First-principles data

bcc In | rSCAN | V/N: 26 Å^3/atom; vs experimental value: In (I4/mmm): volume 26.14 Å³/atom (diffraction)
MoN2 [P-6m2, No. 187] | optB86b-vdW | V/N: 9 Å^3/atom